MnFeCo$_{2}$P$_{2}$ (No. 31) was studied in PBEsol, where its magnetization M equals 0.82 μB per atom.
Sn3CSi12 (P3m1) was studied in GFN1-xTB (tight binding), where its energy of mixing ΔE$_{mix}$ (reference states: SnSi$_{3}$ and CSi$_{3}$, both in space group P3m1) equals -43.47 meV atom⁻¹.
A nanosheet of beta-gallium selenide (No. 194) (2 layers) was studied in revPBE+D3, where its calculated smallest valence-to-conduction band gap at the same k-point equals 1.778 eV. As measured, bulk GaSe (P63/mmc) has a smallest direct gap of 1.97 eV (powder, diffuse reflectance).
the Ru$_{2}$Pt (001) surface (No. 71) (8.3 Å film) was studied in r2SCAN+D3(BJ)-ATM, where its work function equals 4.23 eV.
Within PBEsol, the (10-10) surface of ScInN2 (R-3m) (3.8 Å film) is found to have a CBM depth below vacuum of 4.01 eV.
Within SevenNet-0 (machine-learned potential), CoCu (No. 194) is found to have a minimum optical phonon frequency ω$_{min}$ at the Γ point (imaginary modes negative) of 71.28 cm-1.
Within LDA, the (11-20) surface of LiInO2 (R-3m) (9.5 Å film) (remark: doubtful: it includes the strain energy of another functional's geometry) is found to have an E$_{surf}$ of 1.58 J m⁻².
the dinickel boride (100) surface (No. 140) (9.9 Å film) was studied in r²SCAN, where its E$_{surf}$ equals 2.97 J m⁻².
the Co$_{3}$Ge$_{2}$ (11$\bar{2}$0) surface (No. 187) (5.8 Å film) was studied in PBE, where its magnetization M equals 0.54 μB per atom.
Ti$_{3}$F$_{6}$Br$_{5}$Cl (No. 5) was studied in PBE+D3(BJ) (remark: doubtful: the cell and its end members may not have kept one structure), where its energy of mixing ΔE$_{mix}$ (reference states: TiF$_{2}$Cl$_{2}$ and TiF$_{2}$Br$_{2}$, both in space group Cmmm) equals 0.315 meV atom⁻¹.
Within PBE, the (11-20) surface of CsLiS (P63/mmc) (8.5 Å film) (remark: doubtful: it includes the strain energy of another functional's geometry) is found to have an E$_{surf}$ of 0.26 J m⁻².
Within r2SCAN+D3(BJ), W2S3Se (Pm) is found to have a calculated smallest valence-to-conduction band gap at the same k-point of 1.761 eV.
Within RPBE+D3, a neutral vacant O site in cubic antiperovskite Na$_{3}$OCl (40-atom cell, from the pure elements) (remark: doubtful: it includes the strain energy of another functional's geometry) is found to have an energy of formation of 5.06 eV.
Co replacing Pt in Cu3Au-type PtNi$_{3}$ (1 in 8) was studied in PBE, where its electronic DOS in a window of about ±0.4 eV centered on the Fermi energy equals 1.520 states/eV per atom, its near-E$_{F}$ spin polarization equals -55.14 %, its cell spin magnetic moment equals 19.78 μB and its largest on-site spin moment equals 1.885 μB.
Within LDA, the wurtzite cadmium oxide (11$\bar{2}$0) surface (7.3 Å film) (remark: doubtful: it includes the strain energy of another functional's geometry) is found to have an E$_{surf}$ of 0.96 J m⁻². Measurements on CdO (Fm-3m) find a mean surface energy of 0.5 J/m² (rough surface enthalpy from heat of dissolution of powder, heat of solution calorimetry).
C16 Zr$_{2}$Rh was studied in r²SCAN, where its lattice parameter along the a axis equals 6.495 Å and its c equals 5.649 Å. In the lab, it shows a = 6.49, c = 5.605 Å (CuAl2 type, reacted at 1130 C).
Within PBE, the (11-20) surface of AgAl (P-6m2) (4.4 Å film) is found to have a work function of 4.39 eV.
Within r2SCAN+SOC, a neutral vacant Ta site in WC-type tantalum carbide (36-atom cell, Ta-rich) (remark: doubtful: it includes the strain energy of another functional's geometry) is found to have an energy of formation of 3.94 eV.
Within PBE, the (11-20) surface of Ga2AlSb3 (P3m1) (4.3 Å film) is found to have a CBM depth below vacuum of 3.74 eV.
HfMoN$_{2}$ (No. 187) was studied in LDA, where its volume equals 10.3 Å^3/atom.
Within PBEsol, the (010) surface of ScAlN2 (Pna21) (13.7 Å film) is found to have an E$_{surf}$ of 1.86 J m⁻².
Bi substituting for Pb in Pb2ZrTiO6 (Pmm2) (25% Bi) was studied in PBEsol, where its calculated maximum gap around the Fermi energy equals 2.257 eV and its calculated E$_{LUMO}$ − E$_{HOMO}$ equals 0.000 eV.
Within PBE, a neutral vacant Ge site (next to 3 Ge and 1 Si) in ordered Sn$_{0.375}$Si$_{0.125}$Ge$_{0.5}$ (No. 156) (32-atom cell, from the pure elements) is found to have an energy of formation of 1.97 eV.
Within PBE, Se substituting for Te in Hg2STe (R3m) (1 in 7) (remark: doubtful) is found to have an electronic DOS in a window of about ±0.4 eV centered on the Fermi energy of 0.082 states/eV per atom.
Pt$_{3}$TeSe$_{5}$ (No. 156) was studied in r2SCAN+D3(BJ), where its electronic DOS in a window of about ±0.4 eV centered on the Fermi energy equals 0.228 states/eV per atom.
A (11$\bar{2}$0) thin film of cadmium silicon arsenide (about 8 Å thick (on the ordered crystal's own axes), with Sb for the outermost As) was studied in PW91, where its IP equals 4.58 eV.
the Ni$_{3}$Al$_{4}$ (001) surface (No. 12) (12.4 Å film) was studied in MACE-MPA-0 (machine-learned potential), where its E$_{surf}$ equals 1.88 J m⁻².
The (10-11) surface of GaAlO3 (R-3) (8.1 Å film) was studied in LDA, where its calculated energy band gap equals 2.50 eV. When GaAlO3 (alloy, R-3c) is measured, the band gap is 6.45 eV (film, XPS energy-loss onset).
Within SevenNet-0 (machine-learned potential), F replacing O in beta-TaNO (1 in 8) is found to have an energy of substitution of 0.11 eV.
A neutral vacant N site in WC-type niobium nitride (No. 187) (36-atom cell) was studied in PBEsol, where its mean outward relaxation of the nearest neighbours around the defect equals 0.011 Å and its maximum atomic displacement in the host lattice equals 0.016 Å.
Within PBE, Ni replacing Pd in PdPb$_{2}$ (No. 140) (1 in 8) is found to have a lattice parameter along the a axis of 6.992 Å, a c of 5.907 Å, a ⟨d⟩ from the doped site to its 10 NNs of 2.944 Å and a ΔV/V (per-atom volumes) of -1.053 %.
CdZnCs2Cl3Br3 (P3m1) was studied in PBEsol (remark: doubtful: it includes the strain energy of another functional's geometry), where its energy of mixing ΔE$_{mix}$ (reference states: Cs$_{2}$Cd$_{2}$Cl$_{3}$Br$_{3}$ and Cs$_{2}$Zn$_{2}$Cl$_{3}$Br$_{3}$, both in space group P$\bar{6}$m2) equals 3.190 meV atom⁻¹.